1. Ni2GeSi (P21): PET-OMat-S (machine-learned potential) (remark: without LO-TO splitting) highest Γ-point phonon frequency 356 cm-1
2. In2GaAl2As5 (Cm): MACE-MPA-0+D3(BJ) (machine-learned potential) (remark: without LO-TO splitting) highest Γ-point phonon frequency 350 cm-1
3. Pt3Au2Ag (Amm2): PET-OMAD-S (machine-learned potential) (remark: without LO-TO splitting) highest Γ-point phonon frequency 181 cm-1
4. MgSiO3 (magnesium metasilicate) (C2/m): rigid-ion Morse (force field) (remark: without LO-TO splitting) highest Γ-point phonon frequency 924 cm-1; vs expt.: MgSiO3 (R-3): highest zone-centre phonon = 802 cm⁻¹ (powder, 293 K, Raman spectroscopy)
5. Pt3S2Se4 (C2/m): DFT-PBEsol (remark: without LO-TO splitting) highest Γ-point phonon frequency 312 cm-1
6. MoGeSi (I4mm): PET-OMAD-S (machine-learned potential) (remark: without LO-TO splitting) highest Γ-point phonon frequency 344 cm-1
7. Ge5SSe2Te2 (Cm): MACE-MPA-0 (machine-learned potential) (remark: without LO-TO splitting) highest Γ-point phonon frequency 229 cm-1
8. Ti6GaAl5 (C2/m): PET-MAD-S 1.6 (machine-learned potential) (remark: without LO-TO splitting) highest Γ-point phonon frequency 342 cm-1
9. HgTeWO6 (P-421m): DFT-PBE (remark: without LO-TO splitting) highest Γ-point phonon frequency 947 cm-1
10. MgCdZnO3 (P3m1): MACE-MPA-0+D3(BJ) (machine-learned potential) (remark: without LO-TO splitting) highest Γ-point phonon frequency 588 cm-1
11. MnFeNi (I4mm): MEAM (force field) (remark: without LO-TO splitting) highest Γ-point phonon frequency 245 cm-1
12. TiMo3N2 (Imm2): MACE-MPA-0 (machine-learned potential) (remark: without LO-TO splitting) highest Γ-point phonon frequency 512 cm-1